Relaxed structures from a DFT study of Na on Ge's site in GeSi (F-43m)

They can include metastable forms and reference structures, such as a clean host or a free molecule. Learned potentials proposed many of the starting structures, and made any amorphous part.

A periodic cell (Ge26NaSi27, charge -2, atomic moments summing to 0.5 μB), relaxed in HSE06:
54
Lattice="-8.3202 0 8.3202 0 8.3202 8.3202 -8.3202 8.3202 0" pbc="T T T"
Ge -2.727 0.202 2.715
Ge -5.552 2.845 2.734
Ge -8.315 5.507 2.838
Si -4.15 4.235 4.127
Si -6.923 7.009 4.105
Si -9.653 9.826 4.139
Ge -2.756 2.85 5.531
Ge -5.545 5.611 5.522
Ge -8.328 8.354 5.516
Si -6.908 4.175 6.893
Si -9.703 6.955 6.91
Si -4.124 7.003 6.901
Si -12.474 9.731 6.868
Si -6.918 9.747 6.901
Si -9.669 12.55 6.915
Ge -11.008 2.774 8.232
Ge -5.633 2.667 8.283
Ge -2.862 5.491 8.292
Ge -13.868 5.608 8.259
Ge -8.303 5.557 8.289
Ge -5.535 8.349 8.307
Ge -11.094 8.351 8.286
Ge -8.317 11.117 8.3
Na -8.812 15.703 8.758
Si -15.505 9.551 9.438
Si -4.157 9.816 9.635
Si -12.56 12.375 9.638
Si -9.71 4.2 9.694
Si -12.514 7.005 9.689
Si -6.921 6.951 9.69
Si -9.705 9.73 9.695
Si -6.94 12.553 9.655
Si -10.524 14.566 10.501
Ge -8.248 2.778 10.993
Ge -5.54 5.515 11.044
Ge -13.947 8.464 10.987
Ge -11.083 5.631 11.065
Ge -8.295 8.348 11.081
Ge -11.105 11.096 11.096
Si -12.303 15.174 12.293
Si -15.269 12.501 12.44
Si -9.706 7.005 12.495
Si -12.476 9.677 12.465
Si -6.882 9.731 12.462
Si -9.65 12.388 12.541
Ge -13.758 16.608 13.748
Ge -8.274 5.61 13.849
Ge -13.843 11.128 13.827
Ge -11.001 8.463 13.933
Ge -8.3 11 13.929
Ge -11.056 13.836 13.856
Si -15.185 15.374 15.17
Si -12.458 12.499 15.256
Si -9.451 9.566 15.477

A periodic cell (Ge26NaSi27, charge -3), relaxed in HSE06:
54
Lattice="-8.3202 0 8.3202 0 8.3202 8.3202 -8.3202 8.3202 0" pbc="T T T"
Ge -5.515 2.819 2.728
Ge -2.77 0.072 2.781
Ge -8.254 5.507 2.781
Si -4.129 4.23 4.122
Si -6.899 7.009 4.082
Si -9.654 9.787 4.111
Ge -2.741 2.819 5.514
Ge -5.518 5.623 5.515
Ge -8.306 8.349 5.508
Ge -8.311 2.734 5.586
Si -6.887 4.195 6.889
Si -9.694 6.957 6.905
Si -4.081 7.005 6.895
Si -6.889 9.743 6.891
Si -12.483 9.753 6.888
Si -9.634 12.536 6.865
Ge -2.77 5.508 8.25
Ge -5.582 2.738 8.319
Ge -8.29 5.564 8.294
Ge -5.505 8.345 8.304
Ge -11.09 8.354 8.281
Ge -8.293 11.117 8.288
Na -8.936 15.896 8.984
Si -15.475 9.608 9.411
Si -6.877 12.541 9.632
Si -9.7 4.194 9.694
Si -12.519 6.994 9.667
Si -6.899 6.955 9.696
Si -9.685 9.726 9.685
Si -4.105 9.777 9.655
Si -12.478 12.452 9.659
Si -10.533 14.409 10.533
Ge -8.23 2.778 10.999
Ge -13.934 8.476 10.963
Ge -11.071 5.639 11.056
Ge -8.281 8.351 11.088
Ge -11.082 11.083 11.09
Ge -13.82 13.869 11.073
Si -15.25 12.509 12.431
Si -9.68 6.989 12.504
Si -12.455 9.665 12.462
Si -6.884 9.755 12.474
Si -9.656 12.448 12.494
Si -12.469 15.301 12.48
Ge -13.813 11.133 13.816
Ge -11.071 13.864 13.837
Ge -10.957 8.472 13.933
Ge -16.525 13.941 13.859
Ge -13.9 16.624 13.898
Si -12.431 12.503 15.263
Si -15.399 15.47 15.368
Si -9.381 9.58 15.477
Ge -10.985 11.078 16.543
Ge -13.88 13.95 16.513

A periodic cell (Ge26NaSi27, charge +1, atomic moments summing to 0.8 μB), relaxed in HSE06 with forces of up to 0.11 eV/Å left:
54
Lattice="-8.3202 0 8.3202 0 8.3202 8.3202 -8.3202 8.3202 0" pbc="T T T"
Ge -5.574 5.544 0.054
Ge -5.484 2.744 2.791
Ge -8.262 5.465 2.849
Ge -11.039 8.336 2.78
Ge -5.58 8.273 2.75
Si -4.118 4.153 4.176
Si -6.914 6.915 4.194
Si -9.665 9.705 4.187
Ge -8.162 2.775 5.549
Ge -11.076 5.523 5.592
Ge -5.492 5.541 5.564
Ge -13.845 8.303 5.593
Ge -8.299 8.298 5.569
Ge -11.068 11.074 5.562
Ge -5.531 11.069 5.552
Ge -8.296 13.846 5.556
Si -6.92 9.703 6.944
Si -9.674 12.458 6.942
Si -6.874 4.189 6.976
Si -9.69 6.93 6.954
Si -4.128 6.951 6.954
Si -12.447 9.694 6.953
Ge -8.293 5.551 8.336
Ge -11.081 8.294 8.343
Ge -5.529 8.315 8.325
Ge -13.844 11.06 8.332
Ge -8.3 11.073 8.34
Ge -11.073 13.837 8.311
Ge -11.119 2.846 8.35
Si -9.666 4.171 9.723
Si -12.47 6.917 9.723
Si -6.899 6.932 9.719
Si -15.22 9.71 9.744
Si -9.688 9.689 9.713
Si -4.125 9.687 9.696
Si -6.908 12.434 9.741
Si -12.465 12.459 9.732
Si -9.748 15.053 9.875
Ge -11.066 5.538 11.107
Ge -8.293 8.308 11.095
Ge -11.087 11.046 11.103
Ge -16.614 11.077 11.102
Ge -13.845 13.854 11.101
Si -12.534 9.671 12.431
Si -9.666 6.927 12.481
Si -6.87 9.663 12.468
Si -15.228 12.468 12.484
Si -12.446 15.217 12.495
Si -9.72 12.401 12.551
Ge -11.129 8.294 13.789
Si -10.282 10.374 14.588
Si -12.525 12.509 15.276
Si -15.224 15.188 15.265
Na -8.902 8.7 16.236

A periodic cell (Ge26NaSi27, charge +1), relaxed in DD-RSH-CAM:
54
Lattice="-8.3202 0 8.3202 0 8.3202 8.3202 -8.3202 8.3202 0" pbc="T T T"
Ge -2.751 2.79 0.108
Ge -5.502 5.486 0.072
Ge -5.62 8.276 2.701
Ge -5.492 2.756 2.819
Ge -8.258 5.468 2.833
Ge -2.739 5.551 2.812
Ge -11.053 8.329 2.82
Ge -8.297 11.053 2.763
Si -4.117 4.166 4.195
Si -6.912 6.914 4.182
Si -9.662 9.71 4.202
Ge -5.536 11.066 5.541
Ge -8.19 2.782 5.568
Ge -11.051 5.521 5.594
Ge -5.499 5.551 5.574
Ge -0.012 5.553 5.557
Ge -13.81 8.333 5.58
Ge -8.287 8.298 5.57
Ge -11.056 11.092 5.576
Si -4.14 6.974 6.948
Si -6.915 9.707 6.948
Si -6.881 4.188 6.971
Si -9.677 6.935 6.959
Si -12.43 9.712 6.973
Si -9.672 12.477 6.965
Ge -8.292 5.549 8.344
Ge -2.759 5.549 8.309
Ge -11.066 8.297 8.349
Ge -5.528 8.328 8.345
Ge -13.87 11.053 8.337
Ge -8.293 11.08 8.343
Si -9.665 4.185 9.75
Si -12.455 6.92 9.73
Si -6.907 6.94 9.725
Si -15.301 9.646 9.654
Si -9.688 9.707 9.721
Si -4.135 9.687 9.745
Si -6.902 12.438 9.741
Si -12.475 12.469 9.731
Si -9.757 15.058 9.915
Ge -8.288 8.327 11.104
Ge -11.099 11.057 11.103
Ge -13.852 13.862 11.106
Si -12.572 9.667 12.391
Si -9.687 6.975 12.492
Si -6.882 9.685 12.494
Si -15.233 12.472 12.481
Si -12.444 15.203 12.51
Si -9.72 12.389 12.565
Ge -11.161 8.349 13.792
Si -10.377 10.475 14.565
Si -15.049 15.072 15.193
Si -12.422 12.416 15.251
Na -8.955 8.569 16.039

A periodic cell (Ge26NaSi27, atomic moments summing to 0.4 μB), relaxed in DD-RSH-CAM:
54
Lattice="-8.3202 0 8.3202 0 8.3202 8.3202 -8.3202 8.3202 0" pbc="T T T"
Ge -2.785 2.799 0.075
Ge -5.543 5.522 0.052
Ge -5.586 8.299 2.734
Ge -5.495 2.743 2.813
Ge -8.267 5.49 2.812
Ge -2.741 5.541 2.803
Ge -11.034 8.319 2.789
Si -4.122 4.156 4.189
Si -6.903 6.914 4.171
Si -9.662 9.7 4.192
Ge -8.212 2.771 5.548
Ge -2.802 8.304 5.502
Ge -11.055 5.503 5.591
Ge -5.504 5.542 5.574
Ge -13.842 8.305 5.602
Ge -8.285 8.289 5.566
Ge -11.061 11.077 5.571
Ge -5.514 11.059 5.56
Ge -8.295 13.849 5.564
Si -6.887 4.164 6.959
Si -9.683 6.926 6.955
Si -4.129 6.942 6.952
Si -12.443 9.697 6.966
Si -6.911 9.697 6.95
Si -9.67 12.46 6.957
Ge -8.294 5.532 8.337
Ge -5.524 8.307 8.342
Ge -13.858 11.053 8.348
Ge -8.284 11.075 8.349
Ge -11.068 13.845 8.327
Ge -11.072 8.29 8.35
Si -9.676 4.162 9.739
Si -12.47 6.916 9.733
Si -6.905 6.918 9.726
Si -15.279 9.655 9.684
Si -9.68 9.692 9.719
Si -4.133 9.683 9.737
Si -12.464 12.451 9.736
Si -6.894 12.451 9.747
Si -9.692 15.12 9.812
Ge -8.287 8.306 11.109
Ge -11.076 11.048 11.113
Ge -16.603 11.061 11.097
Ge -13.838 13.851 11.115
Si -12.518 9.658 12.438
Si -9.677 6.935 12.5
Si -6.879 9.675 12.496
Si -9.692 12.408 12.537
Si -15.221 12.454 12.492
Si -12.434 15.209 12.516
Si -10.463 10.519 14.477
Si -12.467 12.457 15.287
Si -15.199 15.171 15.283
Na -8.96 8.783 16.063

A periodic cell (Ge26NaSi27, charge +1, atomic moments summing to 0.9 μB), relaxed in DD-RSH-CAM with forces of up to 0.12 eV/Å left:
54
Lattice="-8.3202 0 8.3202 0 8.3202 8.3202 -8.3202 8.3202 0" pbc="T T T"
Ge -5.57 5.54 0.053
Ge -5.488 2.745 2.791
Ge -8.264 5.471 2.842
Ge -11.042 8.337 2.781
Ge -5.575 8.274 2.755
Ge -8.296 11.078 2.784
Si -4.12 4.152 4.175
Si -6.915 6.916 4.191
Si -9.666 9.704 4.187
Ge -8.169 2.78 5.543
Ge -11.077 5.52 5.59
Ge -5.495 5.539 5.562
Ge -13.844 8.308 5.59
Ge -8.299 8.295 5.568
Ge -11.068 11.073 5.562
Ge -5.534 11.067 5.55
Ge -8.301 13.844 5.554
Si -6.921 9.702 6.944
Si -9.676 12.458 6.943
Si -6.877 4.188 6.975
Si -9.691 6.929 6.953
Si -4.131 6.948 6.954
Si -12.446 9.695 6.954
Ge -8.294 5.55 8.336
Ge -11.081 8.293 8.343
Ge -5.53 8.313 8.325
Ge -13.842 11.063 8.332
Ge -8.301 11.072 8.34
Ge -11.076 13.834 8.31
Ge -11.121 2.844 8.351
Si -9.667 4.17 9.723
Si -12.471 6.918 9.722
Si -6.9 6.932 9.718
Si -9.689 9.69 9.713
Si -4.129 9.688 9.698
Si -6.91 12.437 9.739
Si -12.467 12.458 9.731
Si -15.203 9.726 9.76
Si -9.761 15.053 9.875
Ge -11.068 5.537 11.106
Ge -8.294 8.306 11.094
Ge -11.088 11.045 11.104
Ge -13.847 13.852 11.102
Si -12.53 9.67 12.436
Si -9.67 6.928 12.481
Si -6.874 9.666 12.468
Si -9.719 12.407 12.544
Si -15.232 12.468 12.483
Si -12.448 15.217 12.495
Ge -11.127 8.294 13.795
Si -10.275 10.364 14.599
Si -15.208 15.175 15.247
Si -12.523 12.505 15.273
Na -8.864 8.715 16.253
